DFT results

Cs2InP (space group Amm2); PBEsol; lowest optical phonon at the zone centre (negative if imaginary): 35.21 cm⁻¹
CrHf2N (space group R-3m); PET-OMat-S (machine-learned potential); volume: 15.4 Å³/atom
Ga2Al5As2Sb5 (space group R3m), -1.2% uniaxial strain along [0001]; Hartree-Fock; energy relative to the unstrained cell: 1.709 meV/atom; uniaxial stress, positive in tension: -1.614 GPa
BiLa3Sc4O12 (space group P1), under biaxial strain of -2% in the (001) plane; CAM-B3LYP; calculated band gap: 7.57 eV
CaAl2S4 (space group I422); r2SCAN; formation energy: -1.61 eV/atom
Fe2MnSi (space group Fm-3m), +1.6% biaxial strain parallel to (110), zero out-of-plane strain; PBEsol; calculated band gap: 0.00 eV
RuWO5 (space group Amm2); PBEsol; formation energy: -1.62 eV/atom
Cu3RhHf2 (space group P4mm), under an applied pressure of 16 GPa; PET-OMat-S (machine-learned potential); volume: 14.1 Å³/atom
ZnCa4Ba (space group P4/mmm); SOGGA; volume: 37.0 Å³/atom
L1₁-ordered CuPt, under an applied pressure of 3 GPa; LDA (VWN); density of states within about 0.2 eV of the Fermi level: 0.426 states/eV per atom; mean Fermi velocity: 7.374 10⁵ m/s
NiRhZn4 (space group I4/mmm); r2SCAN+rVV10; density of states within about 0.2 eV of the Fermi level: 0.348 states/eV per atom; Drude plasma energy (mean over directions): 6.164 eV; Drude plasma energy (in the basal plane): 6.755 eV; Drude plasma energy (along c): 4.769 eV; resistivity times mean free path, ρλ (mean over directions): 10.85 10⁻¹⁶ Ω m²; resistivity times mean free path, ρλ (in the basal plane): 9.176 10⁻¹⁶ Ω m²
L21 AlCo2Ti; TASK (remark: doubtful); density of states within about 0.2 eV of the Fermi level: 0.275 states/eV per atom; mean Fermi velocity: 5.036 10⁵ m/s; spin polarisation near the Fermi level: 81.43 %; largest spin moment on one atom: 0.953 μB [lab value: ordered moment 0.35 μB (for Co)]
Co2Mo (space group Immm), +3% biaxial strain parallel to (001), zero out-of-plane strain; PET-OMat-S (machine-learned potential) (remark: without LO-TO splitting); highest zone-center phonon: 203 cm-1
La2CF2 (space group P-3m1); PBEsol; lowest optical phonon at the zone centre (negative if imaginary): 92.03 cm⁻¹
Cu4AgLi5 (space group Cmmm); PBEsol; density of states within about 0.4 eV of the Fermi level: 0.321 states/eV per atom; highest zone-centre vibration of the computed cell: 448.9 cm⁻¹
GaZn2LiS4 (space group I-42m); HSE06; lowest optical phonon at the zone centre (negative if imaginary): 101.9 cm⁻¹